Calculated properties

| compound | symmetry | system | functional | volume per atom [Å³ per atom] | experiment |
|---|---|---|---|---|---|
| wurtzite ZnO | P63mc | +2.4% biaxial strain in the (10-10) plane | PET-OMat-S+D3(BJ) (machine-learned potential) | 12.4 | unstrained ZnO (P63mc): volume 11.80 Å³/atom (diffraction) |